Calculated properties

Experiment gives unstrained PbSe (Fm-3m) a volume of 28.71 Å³/atom (diffraction). Within DFT-LDA, rocksalt lead selenide (uniaxial strain ε = +3% along [110]) is found to have an atomic volume of 28 Å³/atom.

Within DFT (PBE), K2ZrMoO6 (P4/mmm) (at 6 GPa) is found to have an atomic volume of 13 Å³/atom.

Y4BiAsO4 (C2/m, No. 12) (uniaxial strain ε = -4.5% along [010]) was studied in DFT (PBEsol), where its atomic volume equals 18 Å³/atom.

In the lab, unstrained KTaO3 (Pm-3m) shows a volume of 12.69 Å³/atom (298 K, diffraction). Within DFT (PBEsol), KTaO3 (potassium tantalate) (Pm-3m, No. 221) (biaxial ε_∥ = +2.4%, (111) plane) is found to have an atomic volume of 13 Å³/atom.

Within MACE-MPA-0 (machine-learned potential), the lead calcium hafnium oxide PbCaHf2O6 (P4/mmm, No. 123) is found to have an atomic volume of 14 Å³/atom.

NbAlC2 (P3m1) was studied in DFT (PBE), where its atomic volume equals 13 Å³/atom.

When CuInTe2 (I-42d) is measured, the volume is 29.33 Å³/atom (diffraction). CuInTe2 (copper indium telluride) (I-42d, No. 122) was studied in DFT (PBE), where its atomic volume equals 31 Å³/atom.

Within SevenNet-l3i5 (machine-learned potential), the hafnium niobium vanadium oxide HfNb2VO8 (Cmmm, No. 65) (uniaxial strain ε = -0.8% along [001]) is found to have an atomic volume of 12 Å³/atom.

Pb2OS (P-4m2, No. 115) was studied in DFT-LDA, where its atomic volume equals 21 Å³/atom.

Within SevenNet-l3i5 (machine-learned potential), CaCoO2 (P4/mmm) (-0.8% uniaxial strain along [100]) is found to have an atomic volume of 12 Å³/atom.

Within r2SCAN meta-GGA, Li4Nb3Mn3Te2O16 (Cm, No. 8) (uniaxial strain ε = +1.2% along [010]) (remark: not the ground state) is found to have an atomic volume of 12 Å³/atom.

Within DFT (PBEsol), Co2NiCu (Pmm2) is found to have an atomic volume of 11 Å³/atom.

CdZnSSe (Pmm2) was studied in DFT (PBEsol), where its atomic volume equals 23 Å³/atom.

In experiments on NbN (Fm-3m) at ambient pressure, the volume is 10.52 Å³/atom (diffraction). Within PET-OMat-S (machine-learned potential), NbN (Fm-3m) (at 9 GPa) is found to have an atomic volume of 11 Å³/atom.

Within DFT-LDA, Co7Ge4 (P-6m2) (+1% biaxial strain in the (0001) plane) is found to have an atomic volume of 12 Å³/atom.

As measured, Ni3Pb2Se2 (R-3m) has a volume of 18.59 Å³/atom (diffraction). Within PW91, Ni3Pb2Se2 shandite is found to have an atomic volume of 19 Å³/atom.

ordered Cd0.5Hg0.5Te (P-4m2, No. 115) was studied in Stillinger-Weber (force field), where its atomic volume equals 34 Å³/atom.

Within DFT (PBEsol), the Ru-Cu-Al compound RuCu9Al2 (P-3m1, No. 164) (P = 10 GPa) is found to have an atomic volume of 11 Å³/atom.

Within DFT (PBEsol), the Ru-Al compound RuAl2 (I4/mmm, No. 139) (P = 12 GPa) is found to have an atomic volume of 13 Å³/atom.

Experiment gives unstrained SiO2 (P6222) a volume of 13.23 Å³/atom (diffraction). β-quartz silica (biaxial ε_∥ = +3%, (0001) plane) was studied in MACE-MPA-0+D3(BJ) (machine-learned potential), where its atomic volume equals 14 Å³/atom.

Within r2SCAN+D3(BJ), the tungsten tantalum rhenium sulfide W2TaReS8 (P-6m2, No. 187) is found to have an atomic volume of 18 Å³/atom.

Within MACE-MPA-0 (machine-learned potential), the tin silicide SnSi2 (I4/mmm, No. 139) is found to have an atomic volume of 20 Å³/atom.

the Ho-Ni-In compound Ho2Ni2In (P4/mbm, No. 127) was studied in DFT (PBE), where its atomic volume equals 20 Å³/atom.

Sr2HfTiO6 (Fm-3m) was studied in DFT (PBE), where its atomic volume equals 13 Å³/atom.

Y2CdSe4 (P3m1) (P3m1 order with 50% unlike pairs) was studied in MACE-MPA-0+D3(BJ) (machine-learned potential), where its atomic volume equals 34 Å³/atom.

Within rev-vdW-DF2, SnGeSb2Te5 (R3m, No. 160) is found to have an atomic volume of 32 Å³/atom.

Within DFT (PBEsol), the nickel tin antimonide Ni3Sn2Sb2 (Cm, No. 8) (biaxial ε_∥ = +3%, (001) plane) is found to have an atomic volume of 18 Å³/atom.

In the lab, Si (Fd-3m) shows a volume of 20.02 Å³/atom (diffraction). Within SCAN, 4H-Si (P63/mmc) is found to have an atomic volume of 20 Å³/atom.

Within EAM (force field), Fe6CoPt (P4/mmm) (-2.4% uniaxial strain along [110]) is found to have an atomic volume of 11 Å³/atom.

the lithium copper fluoride LiCu2F5 (Cmcm, No. 63) (uniaxial strain ε = -1.2% along [001]) was studied in MACE-MPA-0 (machine-learned potential), where its atomic volume equals 13 Å³/atom.

ScNbPS2 (R3m) (-1% biaxial strain in the (0001) plane) was studied in PBE+D3(BJ), where its atomic volume equals 18 Å³/atom.

Within DFT (PBE), the magnesium zinc cadmium oxide MgZn4CdO6 (P3m1, No. 156) (biaxial ε_∥ = +1.6%, (0001) plane) is found to have an atomic volume of 13 Å³/atom.